Calculated properties

At the r2SCAN+D4 level, AgBiSbI in R3m, No. 160 (remark: without LO-TO splitting) shows a top optical phonon of 158 cm⁻¹.

At the DFT (PBE) level, WC-type MoP (biaxially strained by -2.4% in the (0001) plane, cell otherwise fixed) shows a lowest optical phonon at the zone centre (negative if imaginary) of 420.2 cm⁻¹.

In the lab, unstrained SnSe2 (P-3m1) shows a volume of 25.74 Å³/atom (diffraction). At the r2SCAN+rVV10 level, CdI2-type SnSe₂ (uniaxially strained by -2.25% along [0001]) shows a volume of 25.9 Å³ per atom.

According to DFT (PBEsol), BeAu intermetallic in Pm3̄m, No. 221 (remark: without LO-TO splitting) has a top optical phonon of 283 cm⁻¹.

According to DFT (PBEsol), NaCuSe in P4/nmm (+2% uniaxial strain along [110]) has a mean transverse strain of -0.664 %.

At the DFT (PBE) level, RuCuAl intermetallic in F4̄3m, No. 216 (remark: without LO-TO splitting) shows a top optical phonon of 262 cm⁻¹.

According to DFT (PBEsol), tetragonal BaTiO3 in P4mm (-1.5% biaxial strain in the (100) plane) (remark: doubtful) has a hole mass (harmonic mean over directions) of 1.143 m_e.

According to PET-OMat-S (machine-learned potential), HgZnSe2 in R3m (+1% biaxial strain in the (0001) plane) (remark: without LO-TO splitting) has a top optical phonon of 194 cm⁻¹.

At the DFT (PBEsol) level, the sodium bismuth sulfide NaBiS₂ in I4₁/amd, No. 141 shows an energy of formation of -0.75 eV per atom.

According to r2SCAN meta-GGA, the barium silver selenide BaAg₂Se₂ in P3̄m1, No. 164 has an energy of formation of -1.02 eV per atom.

According to r2SCAN meta-GGA, CaMoTe2Cl in I-4m2 has a theoretical band gap of 0.00 eV.

According to DFT (PBEsol), the tin tungsten oxide Sn₂WO₅ in C2/m, No. 12 has a theoretical band gap of 2.02 eV.